Calculated properties

SnHfSi2O8 (Cmm2), constrained to the SnGeSi2O8 lattice / mTASK / theoretical lowest direct band-gap energy E_dir: 5.104 eV
YPdAs (F-43m), constrained to the YPdSb lattice / r2SCANh / theoretical lowest direct band-gap energy E_dir: 0.359 eV
Hg2Zn2Se3Te (C2) / HSE06 / theoretical lowest direct band-gap energy E_dir: 0.892 eV / hole conductivity effective mass (directional harmonic mean): 0.168 m_e
NaGaO2 (R-3m), +2% biaxial strain in the (0001) plane / PBEsol / theoretical lowest direct band-gap energy E_dir: 3.080 eV
LiHfIrSi (F-43m) / HSE06 / theoretical lowest direct band-gap energy E_dir: 3.089 eV
MgCd2WO6 (R3), [0001]–[11-20] shear strain: +4.5% / HSE06 / theoretical lowest direct band-gap energy E_dir: 4.051 eV
CaHfIrAl (F-43m) / HSE03 / theoretical lowest direct band-gap energy E_dir: 2.123 eV / hole conductivity effective mass (directional harmonic mean): 0.600 m_e
C2BrNO (P-1) / HSE06+D3 / theoretical lowest direct band-gap energy E_dir: 4.589 eV
4H-SnS2, [11-20] axis strained uniaxially by -2.4% / HSE06+D3(BJ) / theoretical lowest direct band-gap energy E_dir: 2.409 eV [experiment: unstrained SnS2 (CdI2 type (C6), P-3m1): smallest direct gap 2.88 eV (direct transition, optical absorption)]
Al3AsSb2 (P3m1), at 2 GPa / DD-PBE0 / theoretical lowest direct band-gap energy E_dir: 0.941 eV
BaCa3Se4 (Cmmm), on the lattice of BaCa3S4 / HSE06 / theoretical lowest direct band-gap energy E_dir: 2.561 eV
CsNaLiP (R3m) / PBEsol (remark: doubtful: the gap is so narrow that the bands may be crossed or inverted) / theoretical lowest direct band-gap energy E_dir: 0.180 eV
GeS (R-3m) / HSE06 / theoretical lowest direct band-gap energy E_dir: 0.780 eV [experiment: GeS (Pnma): smallest direct gap 1.6 eV (single crystal, room-temperature absorption)]
Be2SnGeP4 (I-4), -1.5% (001) biaxial strain, out-of-plane dimension fixed / DD-RSH-CAM / theoretical lowest direct band-gap energy E_dir: 1.773 eV
GaAl3AsSb3 (R3m), [1-100] axis strained uniaxially by -3% / PBEsol (remark: doubtful: the gap is so narrow that the bands may be crossed or inverted) / theoretical lowest direct band-gap energy E_dir: 0.083 eV
SnCl2 (C2/m) / DD-RSH-CAM / theoretical lowest direct band-gap energy E_dir: 3.765 eV [experiment: SnCl2 (Pnma): band gap 3.9 eV (300 K, diffuse reflectance)]
CsKLi2ZrSe4 (P2) / HSE06 / theoretical lowest direct band-gap energy E_dir: 3.434 eV
NaO2Cl (C2/c), [001] axis strained uniaxially by +0.5% / HSE06 / theoretical lowest direct band-gap energy E_dir: 4.292 eV
ZnAl2SiN4 (Pm) / HSE06 / theoretical lowest direct band-gap energy E_dir: 3.911 eV
MgHg3SeTe3 (R3m) / HISS / theoretical lowest direct band-gap energy E_dir: 0.498 eV / hole conductivity effective mass (directional harmonic mean): 0.118 m_e
RbSrCO3F (P-6m2) / M06-SX / theoretical lowest direct band-gap energy E_dir: 6.179 eV
CdMgSSe (R3m) / r2SCAN / theoretical lowest direct band-gap energy E_dir: 1.728 eV
Al3NP2 (Imm2) / Hartree-Fock (remark: doubtful) / theoretical lowest direct band-gap energy E_dir: 6.717 eV
LiAgAl2Te4 (I-4) / MS2 / theoretical lowest direct band-gap energy E_dir: 2.305 eV
Sr4Au4As3P (Imm2), biaxial ε∥ = -1.5%, (001) plane / AM05 (remark: doubtful: the gap is so narrow that the bands may be crossed or inverted) / theoretical lowest direct band-gap energy E_dir: 0.210 eV
Mg2ZnO3 (P3m1) / HSE06 / theoretical lowest direct band-gap energy E_dir: 3.619 eV
BaScSe2F (P4/mmm) / LAK / theoretical lowest direct band-gap energy E_dir: 1.741 eV
Cd5SeTe4 (R3m), -3% (0001) biaxial strain, out-of-plane dimension fixed / PBEsol / theoretical lowest direct band-gap energy E_dir: 0.358 eV [experiment: unstrained Cd5SeTe4 (alloy, F-43m): band gap 1.43 eV (photoluminescence)]
Ba2PbF6 (Immm), +1.6% biaxial strain in the (010) plane / LDA / theoretical lowest direct band-gap energy E_dir: 5.005 eV
SrSiN2 (I-42d), constrained to the SrGeN2 lattice / GW (G0W0@HSE06) / theoretical lowest direct band-gap energy E_dir: 4.772 eV [experiment: unstrained SrSiN2 (P21/c): optical gap 4.2 eV (roughly, at an unstated temperature)]
CaCd7O8 (P3m1) / evGW0@r2SCAN / theoretical lowest direct band-gap energy E_dir: 1.089 eV
Al6P3SbAs2 (Cm) / HSE06 / theoretical lowest direct band-gap energy E_dir: 1.821 eV / hole conductivity effective mass (directional harmonic mean): 0.345 m_e